NaAg2TaO4 (space group P2/c) by r2SCAN => ΔEf -1.8 eV atom⁻¹
YAlB4 (space group Cmmm), compare: mixture by PBEsol => PBEsol band gap 0.00 eV
PdAuGa4 (space group R-3m) by r2SCAN => ΔEf -0.3 eV atom⁻¹
CsSrBr3 (space group Pnma), compare: mixture by RPBE against the same mixture => RPBE reaction energy for formation from the competing phases -60 meV atom⁻¹
RbLiZnBr4 (space group I-4) by r2SCAN => crystallographic density Dx 3.41 g/cm^3, cohesive energy per atom 2.84 eV atom⁻¹
TiNbBe3Al (space group P63mc) by r2SCAN => crystallographic density Dx 4.34 g/cm^3, decomposition energy (negative if stable) 29 meV atom⁻¹, DOS at the Fermi level 0.44 per eV per atom
SrCN2 (space group I4/mcm) by r2SCAN => mean atomic volume 14 Å³ per atom; vs experiment: SrCN2 (R-3m): volume 17.12 Å³/atom (293 K, diffraction)
NaNi2O4 (space group P21/m) by r2SCAN+U => ΔEf -1.1 eV atom⁻¹
Sr3SnSe4 (space group Cmc21) by DD-RSH-CAM with spin-orbit coupling => theoretical band gap 1.3 eV
Li2SrCrO4 (space group I-42m) by r2SCAN+U => crystallographic density Dx 3.85 g/cm^3, decomposition energy (negative if stable) -5 meV atom⁻¹
MgAl2Te4 (space group I-4) by r2SCAN => ΔEf -0.7 eV atom⁻¹
ThMn2 (space group Fd-3m) by r2SCAN, by a search for non-collinear orders => net moment μ_net with unconstrained spin directions 0.00 μB per formula unit
Rb2CoS2 (space group Ibam) by r2SCAN+rVV10 => crystallographic density Dx 3.54 g/cm^3, decomposition energy (negative if stable) -48 meV atom⁻¹, cohesive energy per atom 3.60 eV atom⁻¹
Cs4PbMnS4 (space group I222) by PBE => crystallographic density Dx 4.10 g/cm^3, cohesive energy per atom 3.11 eV atom⁻¹
A-site-ordered perovskite AgCu3V4O12 by PBE => crystallographic density Dx 5.90 g/cm^3, decomposition energy (negative if stable) 133 meV atom⁻¹, cohesive energy per atom 5.21 eV atom⁻¹, DOS at the Fermi level 0.34 per eV per atom
Cr3F8 (space group Cmmm) by r2SCAN+U => mean atomic volume 16 Å³ per atom